Simulation summary

CrB-type NbB [Cmcm], +0.8% biaxial strain in the (001) plane / hybrid DFT (HSE06) / mean atomic volume: 11 Å^3/atom; vs lab value: unstrained NbB (Cmcm): volume = 11.39 Å³/atom (diffraction)
K₂Na₂O₄Si [#12] / DFT-PBEsol / mean atomic volume: 14 Å^3/atom